- monoclinic Ti₄Nb₂C₃N₃ (#6): DFT (PBE) heat of formation -1.10 eV atom⁻¹
- rhombohedral PdPtTe₂ (#160): DFT (PBEsol) (remark: doubtful) heat of formation -0.26 eV atom⁻¹
- monoclinic NbSnS₂Se₂ (#6): r²SCAN+rVV10 (remark: doubtful: it includes the strain energy of another functional's geometry) heat of formation -0.76 eV atom⁻¹
- triclinic CdHgZnTe₃ (#1): PET-MAD-S 1.6 (machine-learned potential) heat of formation -0.46 eV atom⁻¹
- tetragonal Ag₂S (#96): PET-MAD-S 1.6 (machine-learned potential) heat of formation -0.12 eV atom⁻¹; vs experiment: Ag2S (acanthite, P21/c): formation enthalpy -32.6 kJ/mol (298.15 K)
- rhombohedral In₄Te₃ (#166): DFT-LDA (remark: doubtful: it includes the strain energy of another functional's geometry) heat of formation -0.27 eV atom⁻¹; vs experiment: In4Te3 (Pnnm): formation enthalpy -235.5 kJ/mol (powder, 298.15 K, bomb calorimetry of the reaction with Te to InTe)
- tetragonal ordered CdSe₀.₈Te₀.₂ (#119): PET-OMAD-S+D3(BJ) (machine-learned potential) heat of formation -0.43 eV atom⁻¹
- Cu3TaS2Te2 (Cmm2): DFT (PBE) heat of formation -0.45 eV atom⁻¹